First-principles data

According to GFN1-xTB (tight binding), Ga2Al4NP5 in P3m1 has a volume of 20 Å3/atom.

According to MACE-MPA-0 (machine-learned potential), orthorhombic Co2BaCN in Fmmm ((001) plane strained biaxially by +3%) has a volume of 18 Å3/atom.

At the PET-MAD-S 1.6 (machine-learned potential) level, orthorhombic MoW2Si6 in C222 shows a volume of 13 Å3/atom.

According to DFT-PBEsol, costibite cobalt sulfoantimonide in Pmn21 (at 2.5 GPa) has a volume of 16 Å3/atom. Measurements on CoSbS (Pmn21) at ambient pressure find a volume of 17.15 Å³/atom (diffraction).

According to PET-OMAD-S+D3(BJ) (machine-learned potential), orthorhombic Si2GeO6 in C222 (at 10 GPa) has a volume of 13 Å3/atom.

According to SevenNet-l3i5 (machine-learned potential), cubic hafnium(IV) oxide in Fm-3m has a volume of 11 Å3/atom. Experiment gives it a volume of 11.15 Å³/atom (diffraction).

At the DFT-PBEsol level, cubic Ag2Ru in Fm-3m shows a volume of 19 Å3/atom.

According to DFT (LDA), tetragonal ZrPbO2Se in P4/mmm (at 10 GPa) has a volume of 17 Å3/atom.

At the DFT-PBEsol level, trigonal magnesium silicon nitride (MgSiN2) in P3m1 shows a volume of 11 Å3/atom.

According to DFT (LDA), orthorhombic NiMnP in Pnma has a volume of 11 Å3/atom.

According to vdW-DF-cx, orthorhombic AlY2ScN4 in Cmmm has a volume of 13 Å3/atom.

At the DFT-PBE level, orthorhombic sodium bismuth disulfide (NaBiS2) in Fdd2 shows a volume of 25 Å3/atom.

According to PBE+D3(BJ), trigonal zirconium(IV) selenide (ZrSe2) in P-3m1 (at 3 GPa) has a volume of 23 Å3/atom.

At the DFT-r2SCAN level, AlBN2 in P-4m2 shows a volume of 8 Å3/atom.

At the DFT-PBE level, Hg4S3Se in C2/m shows a volume of 22 Å3/atom.

At the BLYP level, TiCu in P-6m2 shows a volume of 15 Å3/atom. Experiment gives TiCu (P4/mmm) a volume of 14.08 Å³/atom (diffraction).

According to DFT-PBE, wurtzite indium mononitride has a volume of 16 Å3/atom. Experiment gives it a volume of 15.39 Å³/atom (diffraction).

According to GFN1-xTB (tight binding), monoclinic SnSi4C5 in Cm has a volume of 12 Å3/atom.

According to MACE-MPA-0 (machine-learned potential), orthorhombic NbTiO4 in Cmmm has a volume of 12 Å3/atom.

At the PET-MAD-S 1.6 (machine-learned potential) level, orthorhombic sodium tetrahydridoborate (NaBH4) in Cmcm shows a volume of 10 Å3/atom.

According to DFT (LDA), rhombohedral In2Ag in R3m (+0.75% [11-20] uniaxial strain) (remark: doubtful: the cells may differ in a second way, such as a distortion that only some of them made, so their differences needn't come from the stated change) has a volume of 22 Å3/atom. When unstrained In2Ag (I4/mcm) is measured, the volume is 22.17 Å³/atom (diffraction).

According to revPBE, body-centered cubic elemental potassium (at 4 GPa) has a volume of 48 Å3/atom. Experiment gives K (Im-3m) at ambient pressure a volume of 72.23 Å³/atom (78 K, diffraction).

According to Stillinger-Weber (force field), tetragonal HgCdZn2Se4 in P-42m has a volume of 25 Å3/atom.

At the SevenNet-0 (machine-learned potential) level, rhombohedral SnGe9 in R3m shows a volume of 25 Å3/atom.

At the DFT-PBEsol level, tetragonal CdKSb in P4/nmm ((001) plane strained biaxially by -2%) shows a volume of 30 Å3/atom.

According to GFN1-xTB (tight binding), orthorhombic Ga2PAs in Ima2 has a volume of 23 Å3/atom.

At the SevenNet-l3i5 (machine-learned potential) level, tetragonal Zr2Rb2O5 in P4/mmm shows a volume of 17 Å3/atom.

According to DFT-r2SCAN, PtAgRhAl in Pmmm has a volume of 15 Å3/atom.

According to PET-OMAD-S (machine-learned potential), cubic trisilicon tetranitride ((110) plane strained biaxially by -1.6%) has a volume of 8 Å3/atom. Experimentally, unstrained Si3N4 (P63/m) has a volume of 10.42 Å³/atom (diffraction).

At the GFN1-xTB (tight binding) level, GeSi3 in R3m shows a volume of 23 Å3/atom.

At the PET-OMat-S (machine-learned potential) level, rocksalt germanium carbide shows a volume of 11 Å3/atom.

According to SevenNet-l3i5 (machine-learned potential), tetragonal Nb2SrBaO6 in P4/mmm ((100) plane strained biaxially by +3%) has a volume of 15 Å3/atom.